Mg1 O2 Sn1 (space group P4/nmm, #129) by PBE+D3 -> V/N 15.3 Å³ per atom
Pt3Hg (space group Pm-3m), +1.6% biaxial strain in the (111) plane by SCAN -> V/N 16.1 Å³ per atom
β-MoSi2 (space group P6222) by DFT-PBEsol -> V/N 13.2 Å³ per atom; vs expt.: MoSi2 (I4/mmm): volume 13.42 Å³/atom (diffraction)
Au1 Bi1 In1 Pd1 (space group F-43m, #216) by r²SCAN+rVV10 -> V/N 21.1 Å³ per atom
cinnabar-type HgSe (space group P3221) by SevenNet-l3i5+D3(BJ) (machine-learned potential) -> V/N 26.1 Å³ per atom; vs expt.: HgSe (F-43m): volume 28.15 Å³/atom (diffraction)
smithsonite (zinc carbonate) (space group R-3c, #167) by DFT-r2SCAN -> V/N 9.4 Å³ per atom; vs expt.: volume 9.39 Å³/atom (diffraction)
Mo1 Sc1 Ti6 (space group P-6m2, #187) by PET-OMAD-S (machine-learned potential) -> V/N 17.0 Å³ per atom
Ge1 Lu1 Nb1 O8 Si1 (space group I-4m2, #119) by DFT (LDA) -> V/N 10.9 Å³ per atom
Ba1 O6 Sr1 Ti2 (space group Fm-3m, #225) by DFT-PBEsol -> V/N 12.2 Å³ per atom
zincblende gallium(III) nitride (space group F-43m, #216), under biaxial strain of -1.2% in the (110) plane by Tersoff (force field) -> V/N 11.2 Å³ per atom; vs expt.: unstrained GaN (P63mc): volume 11.52 Å³/atom (diffraction)
K2TaCl6 (space group Fm-3m) by DFT (LDA) -> V/N 23.8 Å³ per atom; vs expt.: volume 27.72 Å³/atom (293 K, diffraction)
ZrHf3Si2Ge2 (space group Pm) by DFT-PBEsol -> V/N 17.3 Å³ per atom
Si11 Sn1 (space group Cm, #8), at 6 GPa by MACE-MPA-0 (machine-learned potential) -> V/N 21.4 Å³ per atom
BaSrTa2O6 (space group Amm2), +2.4% uniaxial strain along [100] by DFT-PBE -> V/N 13.8 Å³ per atom
SrRuO3 (SRO) (space group I4/mcm, #140) by MACE-MPA-0 (machine-learned potential) -> V/N 12.5 Å³ per atom; vs expt.: SrRuO3 (Pnma): volume 12.08 Å³/atom (diffraction)
Al2 In1 P3 (space group P3m1, #156) by GFN1-xTB (tight binding) -> V/N 23.1 Å³ per atom